Calculated properties

As measured, unstrained Sr2NCl (R-3m) has a volume of 22.81 Å³/atom (diffraction). Calculations on Sr2NCl (space group R-3m) (-4.5% biaxial strain in the (0001) plane) with PBE yield a volume of 22 Å³/atom. With PBE, we obtain for Ge3Si3N8 (space group P-6) (+3.6% biaxial strain in the (0001) plane) a strain normal to the (0001) plane of -1.193 %. Calculations on tungsten rhenium selenide (WReSe$_4$) (space group P$\bar{6}$m2, no. 187) with PBE+D3(BJ) yield a density of states within about 0.2 eV of the Fermi level of 0.559 states/eV per atom. With PBE0@PBE, we obtain for GaInSSe (space group Pm, no. 6) (+1.5% uniaxial strain along [100], other dimensions held) a calculated smallest direct gap of 1.971 eV. Calculations on potassium rubidium chromium oxide (K$_3$RbCr$_2$O$_8$) (space group P$\bar{3}$m1, no. 164) with PBE (remark: doubtful) yield a lowest optical phonon at the zone centre (negative if imaginary) of -60.77 cm⁻¹. Calculations on cobalt nickel silicide (CoNiSi$_4$) (space group R$\bar{3}$m, no. 166) (-2% uniaxial strain along [11-20]) with PBEsol yield a lattice constant c of 37.22 Å, a density of 5.064 g/cm³, a mean distance to the nearest neighbour of 2.276 Å, a shortest distance from Si to its first shell of neighbours of 2.248 Å, a longest distance from Si to its first shell of neighbours of 2.709 Å and a mean transverse strain of 0.641 %. With HSE06@PBE, we obtain for BaCdOS (space group R3m, no. 160) a calculated smallest direct gap of 2.679 eV. With PBEsol, we obtain for GeN$_4$Pb$_2$Zr (space group Cm, no. 8) (at 20 GPa) a mean electron effective mass of 0.51 m_e. With PBE+D3, we obtain for barium calcium magnesium phosphide (BaCaMg$_4$P$_4$) (space group P2/m, no. 10) (+2% biaxial strain in the (100) plane) a mean electron effective mass of 0.34 m_e. With PBEsol, we obtain for InGa5As6 (space group Pmm2) a longest distance from As to its first shell of neighbours of 2.615 Å. Calculations on S$_2$SeZn$_3$ (space group C222, no. 21) (+2.4% uniaxial strain along [010]) with PBE+D4 yield a calculated band gap of 0.9 eV. With r2SCAN, we obtain for Ge$_2$LiO$_6$Os (space group Fm$\bar{3}$m, no. 225) a density of states within about 0.2 eV of the Fermi level of 0.286 states/eV per atom.